[vdW-DF3-opt2] PbF2 (space group Fm-3m): cell volume per atom = 17.4 Å³ per atom [lab value: volume = 17.38 Å³/atom (diffraction)]
[optB88-vdW] rutile zinc fluoride (space group P4_2/mnm): elastic constant C33 = 188 GPa, elastic constant C44 = 34.0 GPa, elastic constant C66 = 79.5 GPa [lab value: C33 = 192.2 GPa, C44 = 39.5 GPa, C66 = 80.7 GPa]
[B3LYP] dicalcium cuprate (space group Immm): theoretical band gap = 3.32 eV [lab value: band gap = 1.7 eV (electron spectroscopy)]
[r2SCANh] zinc-blende AlAs (space group F-43m) (remark: without LO-TO splitting): top zone-centre optical mode = 361 cm-1 [lab value: highest zone-centre phonon = 363 cm⁻¹ (zinc blende, Raman)]
[optB88-vdW] β-Ga2Se3 (space group Cc): cell volume per atom = 25.5 Å³ per atom [lab value: volume = 24.56 Å³/atom (diffraction)]
[B3LYP] GdAlO3 perovskite (space group Pnma): theoretical Eg^dir = 7.24 eV [lab value: optical gap = 7.08 eV (host exciton energy)]
[optB88-vdW] RbPSe6 (space group Pca2_1): E_form = -0.35 eV/atom
[vdW-DF3-opt2] Cs2AgVS4 (space group Fddd): lattice parameter a = 5.782 Å, length of lattice vector b = 13.894 Å, c-axis lattice parameter = 23.835 Å [lab value: a = 5.846, b = 13.943, c = 24.241 Å (on the paper's own axes)]
[revPBE+D3] sursassite Mn2Al3Si3O11(OH)3 (remark: D3 may have made this false): isotropic shear modulus = 79.0 GPa, isotropic modulus of elasticity E = 199 GPa, isotropic Poisson's ratio = 0.259, elastic constant C11 = 224 GPa, elastic constant C12 = 89.2 GPa, elastic constant C13 = 81.3 GPa
[vdW-DF3-opt2] B1 potassium iodide: elastic constant C33 = 35.4 GPa, elastic constant C44 = 3.6 GPa, elastic constant C66 = 3.6 GPa [lab value: C44 = 3.75 GPa (single crystal, 295.55 K, Brillouin scattering)]
[hybrid DFT (HSE06)] α-CoI2 (space group P-3m1), on the r2SCAN+U+rVV10 structure: theoretical band gap = 2.69 eV
[optB86b-vdW] matlockite-type bismuth oxybromide (remark: without LO-TO splitting): top zone-centre optical mode = 451 cm-1